Computed values

Cr2WMoN4 (P-3m1), P3m1 order with 18% unlike pairs by DFT (PBE) => theoretical band gap 0.00 eV
cubic lead titanium oxide by HSE06 hybrid DFT => theoretical band gap 2.72 eV
KAl₂Ga (F4̄3m) by DFT (PBE) => theoretical band gap 0.00 eV
NbSi₄C₃Ge₂ (P3m1), at 12 GPa by DFT (PBEsol) => theoretical band gap 0.00 eV
In4PAs2Sb (Amm2), -1.6% uniaxial strain along [010] by DFT (PBE) => theoretical band gap 0.00 eV
ordered Sn₀.₆₂₅Si₀.₃₇₅ (P4̄3m) by r2SCAN meta-GGA (remark: doubtful: the gap is so narrow that the bands may be crossed or inverted) => theoretical band gap 0.13 eV
GaP (P63mc), on the lattice of InP by HSE03 => theoretical band gap 0.38 eV; vs measured: unstrained GaP (zinc blende, F-43m): band gap 2.26 eV (indirect)
arsenic(III) selenide, nanosheet by DFT (PBE) => theoretical band gap 0.65 eV
ordered InAs₀.₅Sb₀.₅ (P4̄m2) by HSE03 => theoretical band gap 0.00 eV; vs measured: InAs0.5Sb0.5 (alloy, zinc blende, F-43m): band gap 0.11 eV (film, 5 K, magneto-infrared transmission)
LiAg2 (P6/mmm) by r2SCAN meta-GGA => theoretical band gap 0.00 eV
Nb₅N₆ (P6₃/mcm), (112̄0) in-plane biaxial strain of -2% by DFT (PBEsol) => theoretical band gap 0.00 eV
ordered Cd₀.₅Zn₀.₅S (P4̄m2), -3% [100] uniaxial strain by HSE06@PBE => theoretical band gap 2.25 eV
Mn₃Ir₂Al₃ (P6̄m2), -2% [0001] uniaxial strain by DFT (PBE) => theoretical band gap 0.00 eV
RuCo4Si10 (R-3m), -3% uniaxial strain along [0001] by DFT-LDA => theoretical band gap 0.00 eV
ordered Sn₀.₇₅Ge₀.₂₅S (Cm) by rev-vdW-DF2 => theoretical band gap 0.27 eV; vs measured: Sn0.75Ge0.25S (Pnma): band gap 1.27 eV (nanostructure, diffuse reflectance)
InBSb₂ (P3m1) by HSE06 hybrid DFT => theoretical band gap 0.00 eV
Cu2AuIn (F-43m), at 12 GPa by DFT (PBEsol) => theoretical band gap 0.00 eV
YLuAl₂O₆ (P3̄m1) by DFT (PBE) => theoretical band gap 3.67 eV
Bi₂OTeCl₂ (P4̄m2) by PBE0@PBE => theoretical band gap 1.85 eV
monoclinic Ba₂BiTaO₆ by HSE06@PBE => theoretical band gap 3.66 eV; vs measured: Ba2BiTaO6 (R-3): band gap 3.2 eV (film, 40 nm, optical absorption)
SnWO₅ (Cm), at 5 GPa by PBE0@PBE => theoretical band gap 4.74 eV
Cs₄PbSnSe₆ (Cm), (001) in-plane biaxial strain of +2% by DFT (PBE) => theoretical band gap 1.10 eV
caesium lead iodide (Pm3̄m) by GW (G0W0 from PBE) => theoretical band gap 1.90 eV
B₂AsSb (R3m) by HSE06@PBE => theoretical band gap 1.27 eV
WTi₃S₃Se₅ (Pm) by vdW-DF => theoretical band gap 0.00 eV
W₄Ti (R3̄m) by rev-vdW-DF2 => theoretical band gap 0.00 eV
InB₂N₃ (P3m1), -2.4% [0001] uniaxial strain by HSEsol => theoretical band gap 1.28 eV
Cu6SnSi (Pmm2), +1.2% uniaxial strain along [010] by DFT (PBEsol) => theoretical band gap 0.00 eV
BeZnSTe (Cm), under biaxial strain of +1.6% in the (001) plane, other dimensions fixed by HSE06@PBE => theoretical band gap 2.63 eV
YLuH₆O₆ (P6̄) by DFT (PBE) => theoretical band gap 3.95 eV
Ba2OCl2 (Ibam) by PW91 => theoretical band gap 3.24 eV
CoNi₄Si₁₀ (R3̄m), -2.25% [0001] uniaxial strain by DFT (PBEsol) => theoretical band gap 0.00 eV